Computed values

Compound; Space group; System; lab value; Theory; Result
AlIn6As4Sb3; Imm2; +1% biaxial strain parallel to (001), zero out-of-plane strain; -; DFT (LDA); "mean distance to the nearest neighbour 2.663 Å; shortest distance from In to its first shell of neighbours 2.648 Å; longest distance from In to its first shell of neighbours 2.781 Å"
ZnPb2Se3; P3m1; -; -; HSE06@PBE; calculated band gap 1.05 eV
GeSi5C6; P31m; -; -; DFT-PBEsol; lowest optical phonon at the zone centre (negative if imaginary) 219.2 cm⁻¹
tetragonal rutile tin(IV) oxide; -; +1.2% shear, axes [001] and [100]; unstrained SnO2 (tetragonal, P42/mnm): band gap = 3.6 eV; GLLB-SC; calculated band gap 3.02 eV
gallia; R-3; under uniaxial strain of -1.2% in the [0001] direction; unstrained Ga2O3 (C2/m): volume = 10.44 Å³/atom (273 K, diffraction); GFN1-xTB (tight binding); volume 10.7 Å³/atom
Al3Ga4As7; R3m; -; -; PET-MAD-S 1.6 (machine-learned potential); volume 22.9 Å³/atom
Pb2FeNbO6; Amm2; -; PbFe0.5Nb0.5O3 (alloy, rhombohedral perovskite, R3): ordered moment = 0.8 μB (polycrystal, for Fe, 77 K, neutron diffraction); DFT-PBE; "density of states within about 0.2 eV of the Fermi level 0.260 states/eV per atom; spin polarisation near the Fermi level -59.55 %; largest spin moment on one atom 3.623 μB"
WNbSi4; Amm2; ε_biax = +2.4% in the (010) plane; -; DFT-PBEsol; "density of states within about 0.2 eV of the Fermi level 0.590 states/eV per atom; mean in-plane stress, positive in tension 6.029 GPa"